Computed values

When hexagonal diamond Si (P63/mmc) is calculated with PET-MAD-S 1.6 (machine-learned potential), the atomic volume is 20 A^3/atom. When Si (Fd-3m) is measured, the volume is 20.02 Å³/atom (300 K, diffraction).

We ran r²SCAN on NaMgNdHg (F-43m) (remark: not the ground state) and found that its atomic volume is 28 A^3/atom.

We ran PBE+D3(BJ) on C7 Si1 (P-6m2) and found that its atomic volume is 10 A^3/atom.

We ran r²SCAN on Mg2 Pb1 S1 Se2 (Cmc21) and found that its atomic volume is 29 A^3/atom.

We ran GGA-PBEsol on Mo6 Ni1 S8 (R-3) and found that its atomic volume is 17 A^3/atom.

When Mo1 Re1 S2 Se2 (Pm) is calculated with PBE+D3(BJ), the atomic volume is 18 A^3/atom.

When costibite (CoSbS) (-2% biaxial strain in the (100) plane) is calculated with GGA-PBEsol, the atomic volume is 16 A^3/atom. Measurements on unstrained CoSbS (Pmn21) find a volume of 17.15 Å³/atom (diffraction).

We ran PBE+D3(BJ) on Nb1 S2 Se2 W1 (P3m1) and found that its atomic volume is 19 A^3/atom.

We ran GGA-PBEsol on Cd3 Hg1 S1 Te3 (P3m1) and found that its atomic volume is 32 A^3/atom.

We ran PET-OMat-S (machine-learned potential) on Co2 Mn1 Ni1 (P4mm) and found that its atomic volume is 11 A^3/atom.

When CrTaS4 (Cmmm) (-0.75% uniaxial strain along [010]) is calculated with GGA-PBEsol, the atomic volume is 18 A^3/atom.

When CuZnS2 (P-4m2) (+2% biaxial strain in the (110) plane) is calculated with PBE+D3(BJ), the atomic volume is 18 A^3/atom.

When wurtzite GaAs (P63mc) is calculated with CHGNet 0.3.0 (machine-learned potential), the atomic volume is 24 A^3/atom. Experiment gives GaAs (F-43m) a volume of 22.59 Å³/atom (diffraction).

We ran DFT-LDA on As1 Ga1 In1 Sb1 (R3m) (+1.5% uniaxial strain along [11-20]) and found that its atomic volume is 28 A^3/atom.

We ran PET-OMat-S (machine-learned potential) on ZnCdTe2 (P3m1) (-1.5% uniaxial strain along [11-20]) and found that its atomic volume is 33 A^3/atom.

We ran GGA-PBE on zinc-blende BP (F-43m) and found that its atomic volume is 12 A^3/atom. When it is measured, the volume is 11.77 Å³/atom (diffraction).

We ran EAM (force field) on Co5 Ni4 Pd1 (P3m1) and found that its atomic volume is 12 A^3/atom.

When Ru is calculated with TPSS, the atomic volume is 14 A^3/atom. Measurements on it find a volume of 13.55 Å³/atom (diffraction).

We ran r²SCAN+rVV10 on Be3 Cd1 O4 (I-42m) and found that its atomic volume is 9 A^3/atom.

When Hf1 Mo1 O8 W2 (P2/m) is calculated with r²SCAN, the atomic volume is 12 A^3/atom.

When Al1 N8 Sc1 Y6 (C2/m) (+1% biaxial strain in the (001) plane) is calculated with GGA-PBEsol, the atomic volume is 13 A^3/atom.

We ran SevenNet-0 (machine-learned potential) on KCrS2 (R-3m) (-1.2% biaxial strain in the (0001) plane) and found that its atomic volume is 20 A^3/atom. As measured, unstrained KCrS2 (R-3m) has a volume of 19.99 Å³/atom (diffraction).

When Cd3 Hg1 S4 (P3m1) is calculated with r²SCAN, the atomic volume is 26 A^3/atom.

When Ag2 Ge1 O4 Pb1 (P-3m1) (at 4 GPa) is calculated with PET-OMAD-S (machine-learned potential), the atomic volume is 14 A^3/atom.

We ran PET-OMat-S (machine-learned potential) on As2 Au1 Co1 S2 (P21) (+1.5% biaxial strain in the (010) plane) and found that its atomic volume is 18 A^3/atom.

When Ba1 O3 Sr2 (P-3m1) (-3% uniaxial strain along [0001]) is calculated with SevenNet-l3i5 (machine-learned potential), the atomic volume is 19 A^3/atom.

When TaWMo3P5 (P3m1) (-0.8% biaxial strain in the (10-10) plane) is calculated with PET-MAD-S 1.6 (machine-learned potential), the atomic volume is 15 A^3/atom.

When Cd2 S3 Se1 Zn2 (Pmm2) is calculated with DFT-LDA, the atomic volume is 22 A^3/atom.

When Hg4 Se5 Zn1 (R3m) is calculated with Stillinger-Weber (force field), the atomic volume is 27 A^3/atom.

When 4H-SiC (P63mc) (at 6 GPa) is calculated with PET-MAD-S 1.6 (machine-learned potential), the atomic volume is 10 A^3/atom. When SiC (R3m) at ambient pressure is measured, the volume is 10.36 Å³/atom (diffraction).

When Cr1 O4 Ta1 (Cmmm) is calculated with MACE-MPA-0 (machine-learned potential), the atomic volume is 11 A^3/atom.

We ran PET-OMat-S (machine-learned potential) on CoRu3Si4 (Pm) (at 8 GPa) and found that its atomic volume is 13 A^3/atom.